Computed values

crystal; space group; system; functional; remark; result; experimental value
MnNi3Al2; P4/mmm; Fe substitutional on Ni (Fe_{Ni}) (next to 8 Al), sublattice concentration 1/12; r2SCAN; -; substitution energy 0.84 eV; -
CoPtGeSi; Pm; -; LDA; -; density of states within about 0.4 eV of the Fermi level 0.333 states/eV per atom; -
ordered In0.5Ga0.5Se; R3m; 2D sheet, thickness 1 layer; r2SCAN; doubtful: it includes the strain energy of another functional's geometry; formation energy -0.64 eV/atom; -
Fe3Ga; -; film, in (111) orientation,, about 8 Å thick, with manganese in place of the outermost iron; LDA; -; net magnetic moment 2.04 μB/atom; -
Mo3Se2STe3; -; 2D sheet; r2SCAN; doubtful; electron affinity 3.56 eV; -
ordered ZnSe0.25Te0.125S0.625; Pm; -; PET-MAD-S 1.6 (machine-learned potential); -; volume 21.4 Å³/atom; -
MnPtSe4; -; 2D sheet; PBE; -; electron affinity 5.07 eV; -
HfWN2; P-6m2; -; PBEsol; -; formation energy -1.09 eV/atom; -
InGaO3; R-3; (10-11) slab, 8.6 Å thick film; PBE; -; electron affinity 5.14 eV; -
Pb3Ge2Si; P3m1; (11-20) slab, 9.0 Å thick film; PBEsol+D3; doubtful: it includes the strain energy of another functional's geometry; surface energy 0.73 J/m2; -
TiSn2S6; C2/m; 2D sheet, 2 ML; PBEsol; -; ionization energy 6.42 eV; -
TiVSi4; Amm2; (010) slab, 3.5 Å thick film; PBEsol; -; density of states within about 0.2 eV of the Fermi level 1.238 states/eV per atom; -
Hf2ZrNi3Al3; Amm2; -; PET-OMat-S (machine-learned potential); -; volume 15.7 Å³/atom; -
ordered Hf0.25Zr0.25Ti0.5O2; Pmm2; vanadium substitutional on Ti (site 1 of 2), sublattice concentration 1/4; PBE; -; "net spin moment of the cell 1 μB; largest spin moment on one atom 0.738 μB"; -
ordered Cd0.25Zn0.75S; P3m1; neutral missing Zn atom (v_{Zn}) (site 2 of 3), 32-atom supercell, elemental reference states; PET-OMat-S+D3(BJ) (machine-learned potential); -; formation energy 3.81 eV; -
NiSi; Pmmn; (010) slab, 16.3 Å thick film; LDA; -; density of states within about 0.2 eV of the Fermi level 0.307 states/eV per atom; -
Ba3Sc2O6; I4/mmm; -; rigid-ion Morse (force field); -; volume 16.9 Å³/atom; -
GeSe2; Fdd2; -; r2SCAN; doubtful: it includes the strain energy of another functional's geometry; formation energy -0.30 eV/atom; GeSe2 (phase not stated): formation enthalpy = -0.32198 eV/atom (298.15 K)
ordered Na0.25Li0.75Ge2N3; Cm; -; PET-OMat-S (machine-learned potential); -; "shear modulus (Hill average) 83.37 GPa; Young's modulus (Hill average) 203.9 GPa; highest zone-centre vibration of the computed cell 873.7 cm⁻¹; energy of mixing from LiGe2N3 and NaGe2N3 in the Cmc21 structure 10.80 meV/atom; Poisson's ratio (Hill average) 0.223; longitudinal speed of sound in a polycrystal 7.073 km/s"; -
polar orthorhombic ZrO2; -; -; PBE; -; volume 11.5 Å³/atom; volume = 11.28 Å³/atom (diffraction)
C49 TiSi2; Cmcm; (001) slab, 5.4 Å thick film; PBE; -; "mean distance to the nearest neighbour 2.488 Å; distance between the film's outermost nuclei 3.778 Å; shortest distance between two atoms 2.373 Å"; -
YbScSi2; Amm2; Ga substituting for Si (8-fold site), under +0.75% of biaxial strain in the (100) plane (on the ordered crystal's own axes), 12.5% Ga; PBE; -; "lattice constant a 3.770 Å; lattice constant b 4.245 Å; lattice constant c 10.46 Å; mean distance from the doped site to its 2 nearest neighbours 2.493 Å; change in volume per atom 0.958 %"; -
MgHg2ZnTe4; I-4; -; LDA; -; "hole mass (harmonic mean over directions) 0.115 m_e; highest zone-centre vibration of the computed cell 263.7 cm⁻¹"; -
LaCo2Ge2; I4/mmm; -; r2SCAN; -; density of states within about 0.2 eV of the Fermi level 0.704 states/eV per atom; -
HFeSe2; Pnnm; -; PBE; -; formation energy -0.10 eV/atom; -
zinc-blende AlAs; F-43m; (110) surface, 16.2 Å film; PET-MAD-S 1.6 (machine-learned potential); -; surface energy 0.83 J/m2; -
HfWIr2O8; Pmmm; -; LDA; -; calculated band gap 0.00 eV; -
InN; -; -; MACE-MPA-0 (machine-learned potential); -; volume 16.2 Å³/atom; volume = 15.39 Å³/atom (diffraction)
NiAl; Pmmn; (001) slab, 5.1 Å thick film; PBE; -; surface energy 1.17 J/m2; -
calcite CaCO3; R-3c; -; PBEsol; -; formation energy -2.36 eV/atom; formation enthalpy = -1206.9 kJ/mol (limestone (calcite), 298.15 K)
ZrSnS4; P2/m; -; PET-OMat-S+D3(BJ) (machine-learned potential); -; volume 22.3 Å³/atom; -
TiPtSi2; Pm; neutral Si antisite on the Pt site (Si_{Pt}) (next to 6 Si and 4 Ti), 32-atom supercell, elemental reference states; PET-OMAD-S (machine-learned potential); -; formation energy 1.61 eV; -